Simulation summary

At the HSE06 level, GdInTeO$_{6}$ (P312) shows a calculated direct gap E$_{g}$^dir of 4.73 eV and a calculated band-gap energy (incl. SOC) of 4.55 eV.
According to HSE06, MnZr(BO$_{3}$)$_{2}$ (R$\bar{3}$) has a calculated direct gap E$_{g}$^dir of 4.77 eV.
At the HSE06 level, Fr$_{2}$AgAmBr$_{6}$ (Fm$\bar{3}$m) shows a calculated direct gap E$_{g}$^dir of 2.04 eV.
At the r²SCAN+rVV10 level, CsInGa$_{2}$Cl$_{8}$ (P$\bar{3}$) shows a calculated direct gap E$_{g}$^dir of 3.84 eV.
According to HSE06, NaSr$_{4}$B$_{3}$N$_{6}$ (Im$\bar{3}$m) has a calculated direct gap E$_{g}$^dir of 3.99 eV and a calculated band-gap energy (incl. SOC) of 3.11 eV.
At the HSE06 level, K$_{3}$NO$_{4}$ (Pnma) shows a calculated direct gap E$_{g}$^dir of 5.63 eV and a calculated band-gap energy (incl. SOC) of 5.63 eV.
At the HSE06 level, MnCr2TaO8 (Cmmm) shows a calculated direct gap E$_{g}$^dir of 1.02 eV and a calculated band-gap energy (incl. SOC) of 1.02 eV.
According to HSE06, Li2Ge4O9 (Pca21) has a calculated direct gap E$_{g}$^dir of 4.89 eV and a calculated band-gap energy (incl. SOC) of 4.89 eV.
According to HSE06, CuP$_{2}$S$_{6}$ (C2/c) has a calculated direct gap E$_{g}$^dir of 0.33 eV.
At the HSE06 level, Pr2Ta3O8Se2 (Pnnm) (remark: 4f levels left out) shows a calculated direct gap E$_{g}$^dir of 2.02 eV, a calculated band-gap energy (incl. SOC) of 1.96 eV and a calculated lowest direct bandgap including spin-orbit interaction of 1.98 eV.
At the r2SCAN level, TlPb4Sb3O13 (R3m) shows a calculated direct gap E$_{g}$^dir of 1.74 eV and a calculated band-gap energy (incl. SOC) of 1.59 eV.
According to HSE06, TlPdI$_{2}$Br$_{6}$ (P1) has a calculated direct gap E$_{g}$^dir of 1.17 eV.
According to HSE06, Li$_{3}$Co$_{3}$FeO$_{8}$ (C2/m) has a calculated direct gap E$_{g}$^dir of 2.70 eV.
At the HSE06 level, Tl$_{2}$Y$_{2}$PaSe$_{6}$ (C2/m) shows a calculated direct gap E$_{g}$^dir of 2.20 eV.
According to HSE06, GeS (P4/m) has a calculated direct gap E$_{g}$^dir of 1.72 eV and a calculated band-gap energy (incl. SOC) of 1.61 eV. Experimentally, GeS (Pnma) has a smallest direct gap of 1.6 eV (single crystal, room-temperature absorption) and a band gap of 1.8 eV (300 K).
According to HSE06, CaZn$_{2}$F$_{6}$ (C2/m) has a calculated direct gap E$_{g}$^dir of 7.39 eV and a calculated band-gap energy (incl. SOC) of 6.88 eV.
According to HSE06, HgCrSbCl$_{6}$ (P312) has a calculated direct gap E$_{g}$^dir of 2.16 eV and a calculated band-gap energy (incl. SOC) of 2.08 eV.
At the HSE06 level, HoCrO$_{4}$Br (C2/m) (remark: 4f levels left out) shows a calculated direct gap E$_{g}$^dir of 1.49 eV.
At the HSE06 level, TlNbOBr$_{4}$ (C2) shows a calculated direct gap E$_{g}$^dir of 2.10 eV, a calculated band-gap energy (incl. SOC) of 1.72 eV and a calculated lowest direct bandgap including spin-orbit interaction of 2.05 eV.
According to GW (G0W0@r²SCAN), wurtzite-derived Mg$_{2}$PN$_{3}$ has a calculated direct gap E$_{g}$^dir of 6.60 eV, a quasiparticle residue at the top of the valence band of 0.80 and a QP weight at the CBM of 0.83.
At the HSE06 level, KDyP$_{4}$O$_{12}$ (C2/c) (remark: 4f levels left out) shows a calculated direct gap E$_{g}$^dir of 7.47 eV.
At the HSE06 level, NiCr$_{3}$P$_{6}$Te$_{2}$O$_{24}$ (P1) shows a calculated direct gap E$_{g}$^dir of 2.65 eV and a calculated band-gap energy (incl. SOC) of 2.09 eV.
At the r²SCAN+rVV10 level, C$_{10}$H$_{10}$Cl$_{2}$HgN$_{6}$O$_{2}$ (P$\bar{1}$) shows a calculated direct gap E$_{g}$^dir of 2.52 eV and a calculated band-gap energy (incl. SOC) of 2.48 eV.
At the HSE06 level, C4H5AgN4S2 (P-1) shows a calculated direct gap E$_{g}$^dir of 4.14 eV and a calculated band-gap energy (incl. SOC) of 4.12 eV.